Simulation summary

r2SCAN gives Ti6VSiC4 (P-6m2, No. 187) a near-Fermi-level density of states (DOS, window half-width ≈ 0.4 eV) of 0.424 states/eV per atom, a spin polarization near EF of 14.26 % and a largest local magnetic moment (spin contribution) of 1.611 μ_B.
HSE06 predicts that ScIn3O6 (Cm, No. 8) has a calculated min. direct gap of 3.537 eV.
PBEsol predicts that LaYTaNbO8 (P2) has a shortest La nearest-neighbour distance of 2.390 Å and a longest La–neighbour distance in the first coordination sphere of 2.572 Å.
BLYP predicts that Cu2CdWO4 (I4mm, No. 107) (at 4 GPa) has a calculated Eg of 0.8 eV.
HSE06 gives a two-dimensional (2D) nanosheet of ScGe2SbSe5 (-3% biaxial strain in its plane) (remark: doubtful) an EA of 3.9 eV.
vdW-DF-cx predicts that AlB3P4 (Imm2) has a calculated Eg of 0.0 eV.
PET-OMat-S (machine-learned potential) gives LuSmTe2 (R-3m, No. 166) an elastic stiffness c44 of 49.50 GPa, a Poisson's ratio νH in the Hill approximation of 0.338, a polycrystalline P-wave velocity of 3.318 km/s, an isotropic aggregate VS of 1.643 km/s and a Debye temperature derived from elastic moduli of 178.2 K.
r2SCAN gives TiNbAlC (P-6m2, No. 187) (-0.8% biaxial strain in the (0001) plane) a cell volume per atom of 14 Å³/atom.
PBE gives InGaPSb (R3m) (+4.5% shear strain between [0001] and [1-100]) a mean NN distance of 2.589 Å, a shortest P nearest-neighbour distance of 2.549 Å and a longest P–neighbour distance in the first coordination sphere of 2.580 Å.
GW (G₀W₀@PBE) gives wurtzite GeC (started as wurtzite) a calculated Eg of 3.1 eV.
HSEsol gives HfSnZr2O6S2 (Fmm2, No. 42) a calculated Eg of 3.1 eV.
HSE06@PBE predicts that A-type Y2O3 (-2% biaxial strain in the (10-10) plane) has a calculated min. direct gap of 6.466 eV. Experiment gives unstrained Y2O3 (Ia-3) a band gap of 5.6 eV (approximate value).
PBEsol predicts that ordered Ti0.5Hf0.5Si0.5Ge0.5 (Pmm2, No. 25) has a near-Fermi-level density of states (DOS, window half-width ≈ 0.2 eV) of 0.538 states/eV per atom.
MACE-MPA-0 (machine-learned potential) gives LaAlO3 (P3m1, No. 156) a cell volume per atom of 14 Å³/atom. As measured, LaAlO3 (Pm-3m) has a volume of 11.08 Å³/atom (diffraction).
PET-MAD-S 1.6+D3(BJ) (machine-learned potential) gives Ga5Al2P2As5 (R3m, No. 160) (+3% uniaxial strain along [1-100]) an energy relative to the unstrained structure of 6.496 meV/atom and a uniaxial stress σ (positive in tension) of 3.249 GPa.
PBEsol gives ordered Sn0.5Ge0.5Se0.5Te0.5 (R3m, No. 160) (+3% uniaxial strain along [0001], other dimensions held) a calculated min. direct gap of 0.465 eV.
PBEsol predicts that FePtPdNi (Pmmm, No. 47) (-1.5% biaxial strain in the (010) plane) has a near-Fermi-level density of states (DOS, window half-width ≈ 0.2 eV) of 0.926 states/eV per atom, a Fermi-surface average of vF of 3.101 10⁵ m/s, a spin polarization near EF of -54.82 %, a largest local magnetic moment (spin contribution) of 3.112 μ_B, an energy relative to the unstrained structure of 5.701 meV/atom and a mean in-plane stress (negative in compression) of -4.692 GPa.
PBE gives ZrNb3Mo2N6 (P3m1, No. 156) (-1.2% biaxial strain in the (0001) plane) a calculated Eg of 0.0 eV.
PET-OMat-S (machine-learned potential) gives RuCoSi4 (P4/mmm, No. 123) a bulk modulus B0 of 156 GPa.
PBEsol predicts that ordered Mg0.75Zn0.25SiP2 (P1, No. 1) has an effective mass of electrons of 0.32 mₑ.
HSE06 gives ordered Si0.5Ge0.5 (R3m, No. 160) (+0.5% biaxial strain in the (11-20) plane) a calculated Eg of 1.0 eV. In the lab, Si0.5Ge0.5 (alloy, amorphous) shows an optical gap of 1.43 eV (film, hydrogenated a-Si,Ge:H, about 50 at.% Ge, magnetron sputtered, Tauc plot).
LDA predicts that PbGeC2 (P-4m2) has a formation enthalpy of 1.1 eV per atom.
PBE+D3(BJ) gives MgHgS2 (P-4m2) (-2.4% biaxial strain in the (001) plane) a calculated Eg of 1.1 eV.
BLYP+D3(BJ) predicts that Ba2MgF6 (P-3m1, No. 164) (remark: doubtful: it includes the strain energy of another functional's geometry) has a formation enthalpy of -4.0 eV per atom.
GW (G₀W₀@PBE) predicts that MgHg2S3 (P3m1, No. 156) has a calculated Eg of 0.8 eV.
PET-MAD-S 1.6 (machine-learned potential) gives TiVSi2 (Cmmm, No. 65) a cell volume per atom of 14 Å³/atom.
r²SCAN+rVV10 predicts that MoReS3Se (P3m1, No. 156) has a near-Fermi-level density of states (DOS, window half-width ≈ 0.2 eV) of 0.366 states/eV per atom, a spin polarization near EF of 61.63 % and a largest local magnetic moment (spin contribution) of 0.754 μ_B.
PBEsol predicts that CuSn4 (I4/mmm, No. 139) has a formation enthalpy of 0.1 eV per atom.
TPSS gives Pt2PAsSe6 (Cm, No. 8) (remark: doubtful: it includes the strain energy of another functional's geometry) a formation enthalpy of -0.1 eV per atom.
PBE gives LiBiO3 (R-3c, No. 167) a calculated min. direct gap of 0.743 eV. In experiments on LiBiO3 (Pccn), the optical gap is 1.63 eV (diffuse reflectance).
PBEsol gives RuCoSi2 (P21) (-1% biaxial strain in the (001) plane) a calculated Eg of 0.0 eV.
r2SCAN predicts that ZrSiO4 (F-43m, No. 216) (-1% biaxial strain in the (110) plane) has an energy relative to the unstrained structure of 1.593 meV/atom and a mean in-plane stress (negative in compression) of -1.079 GPa.